K2WO4 (C2/m) was studied in vdW-DF2, where its computed band gap equals 4.29 eV. Within DFT-LDA, AlB2-type HoB2 is found to have a lattice parameter a of 3.227 Å and a c-axis length of 3.768 Å. When it is measured, a = 3.283, c = 3.815 Å (polycrystal, powder X-ray diffraction). ErVO4 (I41/amd) was studied in LAK, where its elastic constant C33 equals 323 GPa, its elastic constant C44 equals 49.1 GPa and its elastic constant C66 equals 21.3 GPa. Experiment gives it a C33 of 313 GPa (Brillouin scattering), a C44 of 50.1 GPa (Brillouin scattering) and a C66 of 17.7 GPa (Brillouin scattering). andradite (Fe2Ca3Si3O12) was studied in DFT-LDA, where its compression modulus equals 161 GPa. In experiments on it, the bulk modulus is 159 GPa (andradite (garnet), single crystal, single-crystal X-ray diffraction). 3C-SiC was studied in r2SCANh, where its characteristic Debye temperature Θ equals 1203 K. Experiment gives SiC (F-43m) a Debye temperature of 1200 K (3C). Within r2SCAN+U+rVV10, FeOCl (Pmmn) is found to have a computed band gap of 2.14 eV. As measured, FeOCl (Pmmn) has a band gap of 1.9 eV. Within DFT (r2SCAN), Mo2N (I41/amd) is found to have a compression modulus of 320 GPa. In the lab, Mo2N (phase not stated) shows a bulk modulus of 301 GPa. Within r2SCANh, Reuss's bound, as under hydrostatic pressure, szomolnokite (FeSO4·H2O) (C2/c) is found to have a compression modulus of 48 GPa. Experimentally, it has a bulk modulus of 45 GPa (high-pressure diffraction). Within PBE0, monazite EuPO4 is found to have a lattice parameter a of 6.351 Å, a lattice parameter b of 6.895 Å, a c-axis length of 8.029 Å and an interaxial angle β of 126.04 degrees. When it is measured, b = 6.862 Å (diffraction, on the paper's own axes). Within DFT (PBEsol), Bi2MnTe4 (R-3m) is found to have a highest phonon frequency as q → 0 including the nonanalytic term of 149 cm^-1. Within PBE0, scheelite-type MoSrO4 (I41/a) (remark: of the electrons alone, at long wavelengths) is found to have an optical refractive index of 1.81 and a birefringence δ of 0.00113. Experimentally, it has a refractive index of 1.94 (scheelite, single crystal). Within DD-RSH-CAM with spin-orbit coupling, rocksalt AgBr (Fm-3m) (single point on the r2SCAN geometry) is found to have a computed Eg (direct) of 4.30 eV. Experiment gives AgBr (phase not stated) a smallest direct gap of 4.44 eV (4.2 K, exciton peak plus binding energy, optical absorption). LaCsP4O12 (P21) was studied in PBE0, where its volume per atom equals 16.6 Å³ per atom. In experiments on it, the volume is 16.23 Å³/atom (293 K, diffraction). Fe5Y3O12 (Ia-3d) (r2SCAN-D4 optimized structure) was studied in hybrid DFT (HSE06) (remark: on the structure from r²SCAN+D4), where its ε∞ equals 4.61. Experimentally, it has an electronic permittivity of 4.84 (garnet). Ti3Nd2BaO10 (P21/m) was studied in r2SCAN+rVV10 (remark: it relaxed far from the starting structure), where its heat of formation equals -3.60 eV atom⁻¹. Within vdW-DF3-opt2, beta-AlK3F6 is found to have a volume per atom of 15.1 Å³ per atom.